Simulation summary

Calculations on tetragonal AsBeLi (P4/nmm) with HSE06 yield a calculated lowest direct bandgap of 1.92 eV.
Calculations on cubic PbS<sub>4</sub>Sr<sub>3</sub> (Pm-3m) with HSE06 yield a calculated lowest direct bandgap of 1.93 eV, a density of 4.58 g/cm^3 and an energy relative to competing phases of -10 meV per atom.
With HSE06, we obtain for triclinic Al<sub>3</sub>BS<sub>6</sub> (P1) a calculated lowest direct bandgap of 4.05 eV and a density of 2.43 g/cm^3.
Calculations on cubic Na<sub>3</sub>SbTe<sub>4</sub> (I-43m) with HSE06 yield a calculated lowest direct bandgap of 0.41 eV.
With HSE06, we obtain for monoclinic BaZnV2O7 (No. 14) a calculated lowest direct bandgap of 4.72 eV.
With HSE06, we obtain for tetragonal Cs<sub>2</sub>F<sub>2</sub>HgI<sub>2</sub> (I4/mmm) a calculated lowest direct bandgap of 3.26 eV.
With r2SCAN, we obtain for rhombohedral BaCd<sub>2</sub>Li<sub>3</sub>P<sub>3</sub> (R3m) a calculated lowest direct bandgap of 1.14 eV.
With r2SCAN, we obtain for foordite (tin niobate) a calculated lowest direct bandgap of 2.04 eV.
With HSE06, we obtain for trigonal As<sub>2</sub>Cd<sub>2</sub>Ra (P-3m1) a calculated lowest direct bandgap of 0.51 eV.
Calculations on triclinic H<sub>2</sub>K<sub>2</sub>PbS<sub>3</sub> (P1) with r2SCAN yield a calculated lowest direct bandgap of 2.71 eV.
In experiments on MoS4W (alloy, P63/mmc), the smallest direct gap is 1.85 eV (photoluminescence). Calculations on orthorhombic MoS<sub>4</sub>W (Pmm2) with HSE06 yield a calculated lowest direct bandgap of 2.19 eV.
With HSE06, we obtain for Cs2Na2ZrTe4 (C222) a calculated lowest direct bandgap of 2.51 eV.
With HSE06, we obtain for tetragonal BO<sub>4</sub>Sb (I-4) a calculated lowest direct bandgap of 5.19 eV, a density of 4.04 g/cm^3 and an energy relative to competing phases of 109 meV per atom.
Calculations on orthorhombic AlF<sub>6</sub>MgNa (Imma) with r2SCAN yield a calculated lowest direct bandgap of 7.51 eV.
With HSE06, we obtain for tetragonal Ba<sub>3</sub>O<sub>6</sub>Ti (P4/mmm) a calculated lowest direct bandgap of 3.24 eV.
With HSE06, we obtain for cubic LuO<sub>6</sub>Ra<sub>2</sub>Sb (Fm-3m) a calculated lowest direct bandgap of 5.00 eV.